DFT results

We ran HSE06+BSE on rhombohedral boron nitride (+2% axial strain along [112̄0] at fixed cross-section) and found that its binding energy of the lowest direct exciton is 0.832 eV, its energy of the lowest bright exciton is 5.090 eV and its refractive index at 589 nm with excitons is 2.223. Experiment gives unstrained BN (hexagonal, P63/mmc) an exciton binding energy of 130 meV. Experiment gives unstrained BN (zincblende, F-43m) a refractive index of 2.117 (nominally at 540-590 nm).

When Sc4InGaN6 (P2/m) is calculated with rev-vdW-DF2 (remark: doubtful: it includes the strain energy of another functional's geometry), the energy of formation is -1.4 eV/atom.

When InGa₃Al₂As₆ (Pmm2, #25) is calculated with PET-OMAD-S (machine-learned potential), the bulk modulus is 62 GPa.

When Cs₂Pd₂PtSe₄ (Fmmm, #69) (+1.5% (010) biaxial strain) is calculated with PBEsol (remark: without LO-TO splitting), the top optical phonon is 246 cm-1.

When NbSe₃S₈ (C2, #5) is calculated with HSE06+D3(BJ) (remark: doubtful: the cell and its end members may not have kept one structure), the energy of mixing from SeS2 and NbS2 in the C2 structure is 267.6 meV/atom.

We ran LDA (VWN) on NaZrS₂ (R3̄m, #166) and found that its theoretical band gap is 0.0 eV.

When K₆O₂S (P3̄1m, #162) (under 6 GPa) is calculated with PBEsol0 (remark: without LO-TO splitting), the top optical phonon is 368 cm-1.

When Ti₂IrNiCu₂Al₂ (P4̄m2, #115) is calculated with r2SCAN, the energy of formation is -0.6 eV/atom.

We ran EAM (force field) on L21 TaCo₂Al (-1.5% (001) biaxial strain) (remark: without LO-TO splitting) and found that its top optical phonon is 280 cm-1.

When TiSnPtS₆ (R3, #146) (+2.4% (0001) biaxial strain) is calculated with r2SCAN+D3(BJ), the volume is 21 Å³/atom.

We ran HSE06+BSE on H4PbNCl3 (R3) and found that its refractive index at 589 nm with excitons is 2.264.

We ran r2SCAN on Mg2SnGeO6 (R3) and found that its mean electron mass is 0.33 m_e.

When In₂Al₂N₃As (Cmm2, #35) (under 4.5 GPa) is calculated with r2SCAN (remark: without LO-TO splitting), the top optical phonon is 644 cm-1.

We ran optB88-vdW on TaCu₅ (Cmmm, #65) and found that its density of states within about 0.2 eV of the Fermi level is 0.615 states/eV per atom.

When Cs₂NaCdF₆ (Fm3̄m, #225) (+3.6% (001) biaxial strain) is calculated with AM05, the theoretical band gap is 0.0 eV.

When scheelite zirconium germanate (-0.75% (001) biaxial strain) is calculated with PET-MAD-S 1.6 (machine-learned potential), the volume is 10 Å³/atom. Measurements on unstrained ZrGeO4 (I41/a) find a volume of 10.41 Å³/atom (diffraction).

We ran vdW-DF2 on Cu₂SnBr₆ (R3̄, #148) (under 8 GPa) and found that its volume is 24 Å³/atom.

When Al₇P₂As₃Sb₂ (R3m, #160) (under biaxial strain of +3% in the (101̄0) plane, other dimensions fixed) is calculated with r2SCAN, the lowest optical phonon at the zone centre (negative if imaginary) is 38.61 cm⁻¹.

We ran LDA on Mg₄ZnCdO₆ (C2/m, #12) and found that its energy of formation is -2.5 eV/atom.

When CaC₂N₂Se₂ (C2/c, #15) (uniaxial strain ∥ [010]: +2.4%) is calculated with HSE06, the lattice constant a is 10.21 Å, the lattice constant b is 6.703 Å, the lattice constant c is 7.942 Å, the density is 3.058 g/cm³, the mean distance to the nearest neighbour is 1.545 Å and the shortest distance from N to its first shell of neighbours is 1.171 Å.

When TiNbZn (Imm2, #44) is calculated with LDA, the density of states within about 0.2 eV of the Fermi level is 0.699 states/eV per atom and the mean Fermi velocity is 3.529 10⁵ m/s.

We ran PBEsol on TiNbCu₂ (P4/mmm, #123) and found that its bulk modulus is 160 GPa.

When TiSi₃C₄ (Pmm2, #25) is calculated with DD-r2SCANH, the theoretical band gap is 2.2 eV.

When ScTaC₂ (R3m, #160) is calculated with SevenNet-0 (machine-learned potential) (remark: doubtful: the cell is unstable against strain in DFT), the shear modulus (Hill average) is 84.96 GPa, the Young's modulus (Hill average) is 223.8 GPa, the elastic constant C11 is 319.7 GPa, the elastic constant C12 is 129.8 GPa, the elastic constant C13 is 147.5 GPa and the elastic constant C33 is 348.6 GPa.